First-principles data

Within LDA, TiSn3SSe7 (P3m1) (at 4 GPa) is found to have a volume of 21.3 Å³/atom.
tetragonal Hf2Co2Cu (P4/mbm) was studied in r²SCAN, where its volume equals 15.0 Å³/atom.
In experiments on unstrained AuCl3 (P21/c), the volume is 26.81 Å³/atom (diffraction). Within r2SCAN+D3(BJ), monoclinic gold trichloride (P2_1/c) ((001) biaxial strain, ε = -0.5%) is found to have a volume of 25.8 Å³/atom.
Experimentally, Ca3SiO5 (Cm) has a volume of 13.36 Å³/atom (diffraction). tetragonal tricalcium silicate (I4/mcm) was studied in r²SCAN, where its volume equals 12.2 Å³/atom.
Within LAK, SnPb2Se3 (P-3m1) is found to have a volume of 30.7 Å³/atom.
Within PET-OMAD-S (machine-learned potential), tetragonal MgPd6Al (P4/mmm) is found to have a volume of 14.6 Å³/atom.
Within rVV10, monoclinic molybdenum diselenide (C2/m) (at 1 GPa) is found to have a volume of 21.1 Å³/atom.
In the lab, C8H8ClNO6 (P-1) at ambient pressure shows a volume of 10.37 Å³/atom (223 K, diffraction). Within rVV10, C8H8ClNO6 (P-1) (at 6 GPa) is found to have a volume of 8.2 Å³/atom.
Within SevenNet-0 (machine-learned potential), SrTl2Se2O8 (R-3m) is found to have a volume of 18.1 Å³/atom.
CsCl-type cobalt monosilicide (Pm-3m) (collinear AFM, moments changing sign from one (110) plane to the next) was studied in rVV10, where its volume equals 10.8 Å³/atom.
Within r²SCAN, monoclinic TiWPtCu (Pm) is found to have a volume of 14.8 Å³/atom.
As measured, C10H8 (P21/c) at ambient pressure has a volume of 9.51 Å³/atom (293 K, diffraction). Within rVV10, naphthalene (C10H8) (at 1 GPa) is found to have a volume of 8.7 Å³/atom.
monoclinic K2Li2CuPdS4 (Cm) was studied in MACE-MPA-0 (machine-learned potential), where its volume equals 22.3 Å³/atom.
Within PET-OMat-S (machine-learned potential), orthorhombic RuNiAg2Al6 (Amm2) is found to have a volume of 14.9 Å³/atom.
Within rigid-ion Morse (force field), Ruddlesden-Popper Ca3Ti2O7 ((001) biaxial strain, ε = -0.75%) is found to have a volume of 11.9 Å³/atom.
Experimentally, Mg2BO3F (Pnma) has a volume of 9.69 Å³/atom (diffraction). Within B3LYP, rhombohedral Mg2BO3F (R-3c) is found to have a volume of 15.9 Å³/atom.
monoclinic Y2ZnHfO6 (C2/m) was studied in SevenNet-l3i5+D3(BJ) (machine-learned potential), where its volume equals 12.7 Å³/atom.
tetragonal CsKCu2C4 (P4/mmm) ((001) biaxial strain, ε = +1%) was studied in HSE, where its volume equals 27.2 Å³/atom.
rhombohedral MgBe4SSe4 (R3m) was studied in HSE, where its volume equals 18.1 Å³/atom.
Within optPBE-vdW, hexagonal niobium disulphide (P6_3/mmc) (initial space group P63/mmc) is found to have a volume of 19.9 Å³/atom.
monoclinic HfTi2PdNi3P4 (Pm) (at 2 GPa) was studied in GGA-PBEsol, where its volume equals 13.7 Å³/atom.
When MnSe2 (Pa-3) is measured, the volume is 22.02 Å³/atom (diffraction). Within LDA, trigonal manganese diselenide (P-3m1) (parallel spins) is found to have a volume of 18.5 Å³/atom.
When Fe3Pt (Pm-3m) is measured, the volume is 12.97 Å³/atom (diffraction). Fe3Pt (P4/mmm) was studied in PET-OMat-S (machine-learned potential), where its volume equals 12.9 Å³/atom.
Within HSE, orthorhombic Mg2HgS2Te (Cmc2_1) is found to have a volume of 26.6 Å³/atom.